First-principles data

We ran PBEsol on RuCuAl₂ (space group P4/mmm, tetragonal) and found that its bulk modulus is 171 GPa.
We ran SevenNet-0 (machine-learned potential) on Ta3VC4 (space group Pm-3m) and found that its bulk modulus is 336 GPa.
We ran PET-OMat-S (machine-learned potential) on Cd₃Hg₃S₅Te (space group P3m1, trigonal) and found that its bulk modulus is 47 GPa.
We ran PBE on Ga₅AlN₆ (space group Cm, monoclinic) and found that its bulk modulus is 176 GPa.
We ran LDA on bct Sn (space group I4/mmm) (remark: doubtful: the k-mesh, or the interpolation on it, may be too coarse) and found that its bulk modulus is 47 GPa. When it is measured, the bulk modulus is 56.65 GPa (body-centered tetragonal, high-pressure phase, extrapolated to zero pressure, diamond anvil XRD).
When Pb2TiSnO6 (space group P4/mmm) is calculated with SevenNet-l3i5 (machine-learned potential), the bulk modulus is 156 GPa.
When In₄Al₂P₃N₃ (space group Cm, monoclinic) is calculated with PET-OMat-S (machine-learned potential), the bulk modulus is 91 GPa.
When Ba2LaNbO6 (space group Fm-3m) is calculated with PBE, the bulk modulus is 123 GPa.
We ran PBE on hexagonal ZnS and found that its bulk modulus is 63 GPa. When ZnS (P63mc) is measured, the bulk modulus is 80 GPa (energy-dispersive x-ray diffraction in a diamond anvil cell).
We ran PET-MAD-S 1.6 (machine-learned potential) on Hf2MoN3 (space group P-3m1) and found that its bulk modulus is 243 GPa.
When CdZnS₂ (space group P-4m2, tetragonal) (in the CdZnSe₂ lattice) is calculated with Stillinger-Weber (force field), the bulk modulus is 52 GPa.
When simple cubic Sb is calculated with LDA, the bulk modulus is 64 GPa. In the lab, Sb (R-3m) shows a bulk modulus of 42 GPa (298 K).
We ran PET-OMat-S (machine-learned potential) on Mg₂Zn₂TeSe₃ (space group Fmm2, orthorhombic) and found that its bulk modulus is 46 GPa.
We ran SevenNet-0 (machine-learned potential) on NiAs₂O₆ (space group P-31m, trigonal) and found that its bulk modulus is 138 GPa.
We ran PBE+D4+SOC on beta-InSe (space group P63/mmc) and found that its bulk modulus is 28 GPa. Experiment gives InSe (3-layer polytype, R3m) a bulk modulus of 24 GPa (single crystal, single-crystal X-ray diffraction under pressure).
When InGa₂Sb₃ (space group P3m1, trigonal) is calculated with PET-OMat-S (machine-learned potential), the bulk modulus is 40 GPa.
When InAlSb₂ (space group P-4m2, tetragonal) is calculated with PBEsol, the bulk modulus is 48 GPa.
When AlFe₃O₆ (space group R3, rhombohedral) is calculated with SevenNet-0 (machine-learned potential), the bulk modulus is 164 GPa.
We ran PBE on Sr₄Al₂TaNbO₁₂ (space group I4/mmm, tetragonal) and found that its bulk modulus is 165 GPa.
We ran PET-OMat-S (machine-learned potential) on FeCoS₂ (space group R-3m, rhombohedral) and found that its bulk modulus is 77 GPa.
We ran PET-OMat-S (machine-learned potential) on HfNb2CN2 (space group P3m1) and found that its bulk modulus is 266 GPa.
When cubic RbPbI₃ is calculated with LDA, the bulk modulus is 21 GPa.
We ran PBE+D3(BJ) on LiAg₂Al (space group Fm-3m, cubic) and found that its bulk modulus is 88 GPa.
When Cs₂TaNbO₆ (space group P4/mmm, tetragonal) is calculated with MACE-MPA-0+D3(BJ) (machine-learned potential), the bulk modulus is 170 GPa.